rhombohedral LaFeO3 (R-3c); AM05+U; volume per atom 11.9 Å³/atom [expt.: LaFeO3 (Pnma): volume 12.14 Å³/atom (275 K, diffraction)]
Ti₂ZnAl (I4/mmm, no. 139); mBEEF; volume per atom 15.5 Å³/atom
Be5STe4 (R3m); r2SCAN meta-GGA; volume per atom 21.0 Å³/atom
Sn2Ge3S2Te3 (Cm), +1% uniaxial strain along [100]; r2SCAN meta-GGA; frequency of the lowest Γ-point optical mode (negative values denote imaginary frequencies) 35.61 cm^-1
CoPt₂NiSi₂ (R3m, no. 160), biaxially strained by -0.75% in the (0001) plane; r2SCAN meta-GGA; εzz (z normal to the (0001) plane) 1.140 %
BeCu₂PbTe₄ (I-4, no. 82); r2SCAN meta-GGA; E_form -0.20 eV atom⁻¹
ScAgCr₂O₈ (I-4m2, no. 119), at a pressure of 2.5 GPa; HSE06 hybrid DFT; volumetric strain -2.424 %
LaCoO3 (R-3c); GGA-PBEsol; E_form -2.32 eV atom⁻¹ [expt.: formation enthalpy -1232 kJ/mol (powder, 298.15 K, acid solution calorimetry)]
In₇SnPb (P312, no. 149); DFT-LDA; E_form 0.01 eV atom⁻¹
CdHgZn₂Se₄ (P-42m, no. 111), lattice parameters set to CdHgZn₂S₄ values; GW (G0W0 from PBEsol); computed lowest direct band-gap energy E_dir 1.437 eV
Ge₅Si₃ (Cm, no. 8), biaxially strained by -1% in the (010) plane; r2SCAN meta-GGA (remark: without LO-TO splitting); maximum zone-center phonon frequency (no LO-TO splitting) 419 cm^-1
Ta4NbW (C2/m), +0.8% biaxial strain in the (010) plane; r²SCAN+D3(BJ); average DOS within approximately ±0.2 eV of the Fermi level 1.096 states/eV per atom; ΔE vs. the undeformed cell 2.180 meV/atom; mean in-plane stress (negative in compression) 2.481 GPa
La₃ZnN (P4/mmm, no. 123); GGA-PBEsol; room-temperature resistivity 37.9 uOhm cm
CdIn4P4Se (R3m); r²SCAN+SOC (remark: doubtful: it includes the strain energy of another functional's geometry); E_form -0.44 eV atom⁻¹
Tl2Au4SbBi (Fmmm); rMS-RPBEl (remark: doubtful); average DOS within approximately ±0.2 eV of the Fermi level 0.416 states/eV per atom
Al₄PAs₃ (Pmm2, no. 25), -4.5% axial strain along [001] at fixed cross-section; GW (G0W0 from r²SCAN); computed band gap 1.90 eV
Pb₃Sn₂Se₄Te (R3m, no. 160); r2SCAN meta-GGA (remark: doubtful: the cell's symmetry or starting geometry may have kept it from a lower structure; without LO-TO splitting); maximum zone-center phonon frequency (no LO-TO splitting) 152 cm^-1
CeIrSi3 (I4mm); PBEsol+U; average DOS within approximately ±0.2 eV of the Fermi level 1.270 states/eV per atom; spin polarization P close to the Fermi level 23.71 %
CrAlGa3 (R-3m); SCAN (remark: doubtful); average DOS within approximately ±0.4 eV of the Fermi level 0.182 states/eV per atom
MgPtPd₂ (P4/mmm, no. 123); vdW-DF-cx (remark: without LO-TO splitting); maximum zone-center phonon frequency (no LO-TO splitting) 288 cm^-1
Au₂Al (Cmmm, no. 65); GGA-PBEsol; frequency of the lowest Γ-point optical mode (negative values denote imaginary frequencies) -46.02 cm^-1
CsLiZrBr₄Cl₂ (C2, no. 5); PET-MAD-S 1.6 (machine-learned potential); E_form -2.00 eV atom⁻¹
NiB₄ (R-3m, no. 166), biaxially strained by -2% in the (0001) plane; HSE06 hybrid DFT; computed band gap 0.00 eV
Rh2O3(II)-type indium sesquioxide, under uniaxial strain of +0.75% in the [010] direction; GGA-PBEsol; ΔE vs. the undeformed cell 0.431 meV/atom; uniaxial stress (+ tensile, − compressive) 1.499 GPa
CdCo₂O₃ (P3m1, no. 156); r²SCAN+rVV10 (remark: not the ground state); net spin moment 1.00 μB/atom
CsAg₂RhF₆ (R-3, no. 148), under uniaxial strain of +1.6% in the [11-20] direction; r²SCAN+rVV10+SOC; ΔE vs. the undeformed cell 0.346 meV/atom; uniaxial stress (+ tensile, − compressive) 0.412 GPa
Al₂Ge₄O₁₁ (P-1, no. 2), lattice parameters set to Al₂Si₄O₁₁ values; r²SCAN+D3(BJ); frequency of the lowest Γ-point optical mode (negative values denote imaginary frequencies) 43.92 cm^-1
In2Ga2P3Sb (R3m); PET-OMAD-S (machine-learned potential); frequency of the lowest Γ-point optical mode (negative values denote imaginary frequencies) 40.60 cm^-1; κl,avg (300 K) 18.50 W/m·K; κph(300 K) perpendicular to the c axis 20.99 W/m·K; directionally averaged lattice thermal conductivity at room temperature without isotope scattering 18.77 W/m·K
GeS₂ (germanium disulphide) (Ibam, no. 72), lattice parameters set to SiS₂ values; r²SCAN0; computed lowest direct band-gap energy E_dir 4.110 eV
YInO₃ (yttrium indate) (R3c, no. 161); HSEsol; electron effective mass m* 0.37 m_e
TiCuGe (P-62m, no. 189); r2SCAN meta-GGA; crystal density 7.090 g/cm^3; average nearest-neighbor distance ⟨dNN⟩ 2.498 Å; lattice parameter along the a axis 6.277 Å; length of lattice vector c 3.790 Å; average Cu-site bond length (4 nearest neighbors) 2.429 Å
In₂GaAsSb₂ (P-4m2, no. 115); GGA-PBEsol; B0 49 GPa